Simulation summary

Task: estimate the rev-vdW-DF2 result for Zr3TiHf2Ge4 [Amm2, orthorhombic] (remark: doubtful: it includes the strain energy of another functional's geometry).
Answer: formation energy -0.7 eV/atom

Q: What does HSE give for Cu2RhAl3 [P4/mmm] (remark: doubtful: it includes the strain energy of another functional's geometry)?
A: The formation energy is -0.6 eV/atom.

Q: What does GGA-PBEsol give for GaSe [I4/mmm, tetragonal]?
A: The formation energy is -0.4 eV/atom.
As measured, GaSe (phase not stated) has a formation enthalpy of -145 kJ/mol, or -0.7514 eV/atom (single crystal, 298.15 K, combustion and synthesis calorimetry).

Task: estimate the r²SCAN result for Hf2TiW3C2 [P3m1, trigonal].
Answer: density of states within about 0.2 eV of the Fermi level 0.846 states/eV per atom

Task: estimate the HSE result for BaSr3Pd [I4mm, tetragonal] (remark: without LO-TO splitting).
Answer: highest zone-center phonon frequency 124 cm-1

Task: estimate the AM05 result for KClF6 [R-3m, rhombohedral].
Answer: calculated band gap 3.4 eV

Q: What does MN15-L give for SrPb2Te3 [P-3m1, trigonal]?
A: The hole mass (harmonic mean over directions) is 0.290 m_e and the median energy of the optical transitions is 3.231 eV.

Q: What does HSEsol give for scheelite-type PbWO4 [I41/a] (-0.5% uniaxial strain along [001])?
A: The calculated smallest direct gap is 4.542 eV.
Experiment gives unstrained PbWO4 (I41/a) a band gap of 4.7 eV (thermoluminescence and photocurrent).

Task: estimate the GGA-PBEsol result for Li2MgCl2Br2 [Cmmm, orthorhombic].
Answer: shear modulus (Hill average) 13.73 GPa, Young's modulus (Hill average) 34.90 GPa, Poisson's ratio (Hill average) 0.271, longitudinal speed of sound in a polycrystal 3.781 km/s and transverse speed of sound in a polycrystal 2.119 km/s

Task: estimate the GGA-PBEsol result for Ta4RhSi [I422, tetragonal].
Answer: bulk modulus 234 GPa

Q: What does BEEF-vdW give for YPt2Ni [P4/mmm, tetragonal]?
A: The density of states within about 0.2 eV of the Fermi level is 0.778 states/eV per atom, the mean Fermi velocity is 3.182 10⁵ m/s, the spin polarisation near the Fermi level is -48.82 %, the shear modulus (Hill average) is 65.49 GPa, the Young's modulus (Hill average) is 170.3 GPa and the elastic constant C11 is 202.1 GPa.

Q: What does r2SCAN+D3(BJ) give for SnZnSe2 [P3m1] (at 2 GPa)?
A: The volume is 26 Å³/atom.

Task: estimate the HSE result for Hf5TaAg2 [P-4m2, tetragonal] (-2.4% uniaxial strain parallel to [001]).
Answer: volume 20 Å³/atom

Task: estimate the r²SCAN result for Cs2SiF6 [Fm-3m, cubic] (-1% (111) biaxial strain).
Answer: calculated band gap 8.1 eV

Task: estimate the HSE result for Ga4Sb3As7 [R3].
Answer: calculated band gap 0.5 eV

Q: What does HSE give for LiLa2FeO6 [R-3, rhombohedral] (-1% (11-20) biaxial strain) (remark: not the ground state)?
A: The calculated band gap is 2.6 eV.

Q: What does HSE give for IrAg7 [Fm-3m, cubic] (6 GPa)?
A: The calculated band gap is 0.0 eV.

Task: estimate the HSE result for NaCl3 [R-3m, rhombohedral] (-1% uniaxial strain parallel to [1-100]).
Answer: calculated band gap 3.6 eV

Q: What does HSE give for Ta3Al [P4/mmm, tetragonal] (same cell size and shape as V3Al)?
A: The density of states within about 0.2 eV of the Fermi level is 0.352 states/eV per atom and the mean Fermi velocity is 7.083 10⁵ m/s.

Q: What does r²SCAN give for SrTiP2O8 [P-3m1, trigonal]?
A: The volume is 13 Å³/atom.
As measured, SrTiP2O8 (C2/c) has a volume of 12.90 Å³/atom (293 K, diffraction).

Task: estimate the HSE result for Mg2Pb5S5Se2 [Cm, monoclinic] (-3% [010] uniaxial strain, lateral dimensions fixed).
Answer: calculated smallest direct gap 1.192 eV

Task: estimate the rev-vdW-DF2 result for CrRu2 [C2/m] (+2.4% biaxial strain in the (001) plane, other dimensions held).
Answer: density of states within about 0.2 eV of the Fermi level 1.096 states/eV per atom

Task: estimate the AM05 result for Hf8Ni [I4/mmm, tetragonal] (remark: doubtful: it includes the strain energy of another functional's geometry).
Answer: formation energy 0.1 eV/atom

Q: What does DFT-LDA give for Mg3Pt4Ga [P4/mmm, tetragonal] (remark: doubtful: it includes the strain energy of another functional's geometry)?
A: The formation energy is -0.8 eV/atom.

Q: What does rVV10 give for C8H6I2N2 [Pca21] (remark: without LO-TO splitting)?
A: The highest zone-center phonon frequency is 3363 cm-1.

Q: What does HSE give for Ti2PtNiSi2 [R3m] (remark: doubtful: it includes the strain energy of another functional's geometry)?
A: The formation energy is -0.9 eV/atom.

Q: What does EAM (force field) give for A15 W?
A: The volume is 15 Å³/atom.
In the lab, it shows a volume of 16.42 Å³/atom (diffraction).

Q: What does r²SCAN give for Ni2AgS4 [P2/m, monoclinic] (9 GPa)?
A: The calculated band gap is 0.0 eV.

Q: What does SCAN give for HfTi2VO8 [C222, orthorhombic] (-0.8% (100) biaxial strain)?
A: The largest spin moment on one atom is 0.937 μB.

Q: What does r2SCAN+D3(BJ) give for NbTi3Se6Te2 [P3m1, trigonal]?
A: The formation energy is -1.0 eV/atom.

Task: estimate the rev-vdW-DF2 result for Lu2Se3 [R-3m, rhombohedral] (same cell size and shape as Lu2S3).
Answer: onset of strong absorption (10 per μm) 2.075 eV, reflectance at 589 nm 34.88 %, refractive index at 589 nm 3.809, extinction coefficient at 589 nm 0.518, refractive index at 193 nm 1.990 and extinction coefficient at 193 nm 1.881

Q: What does mBEEF give for Al3B5Sb5As3 [P3m1, trigonal]?
A: The volume is 20 Å³/atom.